{"compound": "Al6Si5", "space_group": "R-3c", "method": "DFT-r2SCAN", "average volume per atom [Å³ per atom]": 19.2}
{"compound": "C20H28O4", "space_group": "P-1", "method": "HSE06+D3", "average volume per atom [Å³ per atom]": 8.3}
{"compound": "RuRh2In3", "space_group": "I4/mmm", "system": "+1.5% biaxial strain in the (001) plane", "method": "DFT-PBEsol", "average volume per atom [Å³ per atom]": 16.4}
{"compound": "L10 NiFe", "method": "GAM", "remark": "not the ground state", "average volume per atom [Å³ per atom]": 11.7, "observed": "volume 11.49 Å³/atom (diffraction)"}
{"compound": "Mg3La3NiPd2", "space_group": "P-62m", "system": "+2% (10-10) biaxial strain", "method": "DFT-PBEsol", "average volume per atom [Å³ per atom]": 23.0}
{"compound": "Ba4Zn2PNAs2", "space_group": "Pm", "system": "-0.5% (001) biaxial strain", "method": "DFT-PBEsol", "average volume per atom [Å³ per atom]": 27.6}
{"compound": "Hf2S", "space_group": "P6_3/mmc", "method": "DFT-r2SCAN", "average volume per atom [Å³ per atom]": 19.4}
{"compound": "Ga5Al3Se7S", "space_group": "P3m1", "system": "at 2 GPa", "method": "rev-vdW-DF2", "average volume per atom [Å³ per atom]": 23.2}
{"compound": "C2H12Ga2N2", "space_group": "P2_1/c", "system": "at 4 GPa", "method": "r2SCAN+rVV10", "average volume per atom [Å³ per atom]": 7.7}
{"compound": "fcc Ag", "method": "DFT (LDA)", "average volume per atom [Å³ per atom]": 16.1, "observed": "volume 17.05 Å³/atom (293 K, diffraction)"}
{"compound": "Ba3CaAg4Se2Te2F4", "space_group": "I4mm", "system": "+1.6% (001) biaxial strain", "method": "SCAN+rVV10", "average volume per atom [Å³ per atom]": 22.4}
{"compound": "HfSnPt2S8", "space_group": "P2/m", "method": "vdW-DF3-opt1", "average volume per atom [Å³ per atom]": 20.1}
{"compound": "CoCuSb", "space_group": "F-43m", "method": "optPBE-vdW", "average volume per atom [Å³ per atom]": 17.4}
{"compound": "Bi2TaSbO8", "space_group": "P2/c", "method": "SevenNet-l3i5+D3(BJ) (machine-learned potential)", "average volume per atom [Å³ per atom]": 15.8}
{"compound": "Be3Hg2Zn3S8", "space_group": "P3m1", "method": "DFT-r2SCAN", "average volume per atom [Å³ per atom]": 19.0}
{"compound": "Nb2W5", "space_group": "R-3m", "system": "+2% (11-20) biaxial strain", "method": "DFT-r2SCAN", "average volume per atom [Å³ per atom]": 16.8}
{"compound": "WMnFeGa", "space_group": "F-43m", "method": "N12", "average volume per atom [Å³ per atom]": 12.2}
{"compound": "Mg3CdSn2S6", "space_group": "P4mm", "method": "rev-vdW-DF2", "average volume per atom [Å³ per atom]": 24.4}
{"compound": "LiS", "space_group": "P6_3/mmc", "method": "MACE-MPA-0 (machine-learned potential)", "average volume per atom [Å³ per atom]": 16.4}
{"compound": "CaSbO3", "space_group": "R-3", "method": "DFT-HSE06", "average volume per atom [Å³ per atom]": 13.6}
{"compound": "PuRuB4", "space_group": "Cmmm", "method": "DFT-PBEsol", "remark": "not the ground state", "average volume per atom [Å³ per atom]": 9.9}
{"compound": "CaAl2Te4", "space_group": "I422", "method": "DFT-HSE06", "average volume per atom [Å³ per atom]": 31.6}
{"compound": "Sn2C3Si3", "space_group": "Amm2", "method": "DFT-PBEsol", "average volume per atom [Å³ per atom]": 15.0}
{"compound": "Cs2RbAsF6", "space_group": "Fm-3m", "method": "N12-SX", "average volume per atom [Å³ per atom]": 21.2}
{"compound": "W6CoPtNi4", "space_group": "Amm2", "system": "-1.5% (100) biaxial strain", "method": "SevenNet-0 (machine-learned potential)", "average volume per atom [Å³ per atom]": 13.7}
{"compound": "FePdCu2", "space_group": "I-4m2", "system": "parallel magnetic moments", "method": "DFT-r2SCAN", "average volume per atom [Å³ per atom]": 12.6}
{"compound": "PtNiAl2", "space_group": "P4/mmm", "system": "P4/mmm site ordering, fraction of unlike pairs = 67%", "method": "PET-OMat-S (machine-learned potential)", "average volume per atom [Å³ per atom]": 13.5}
{"compound": "Ir3Au", "space_group": "P4/mmm", "method": "PET-OMat-S (machine-learned potential)", "average volume per atom [Å³ per atom]": 15.3}
{"compound": "Cs2NaInF6", "space_group": "Fm-3m", "method": "MACE-MPA-0 (machine-learned potential)", "average volume per atom [Å³ per atom]": 18.6, "observed": "volume 17.65 Å³/atom (diffraction)"}
{"compound": "PdNi6Au2In3", "space_group": "P3m1", "method": "DFT-PBEsol", "average volume per atom [Å³ per atom]": 14.3}
{"compound": "Pb2RuBiO6", "space_group": "Fm-3m", "method": "DFT-HSE06", "average volume per atom [Å³ per atom]": 14.7}
{"compound": "AgTiSnS4", "space_group": "Imma", "system": "-2% uniaxial deformation along [001]", "method": "PET-OMAD-S (machine-learned potential)", "average volume per atom [Å³ per atom]": 20.5}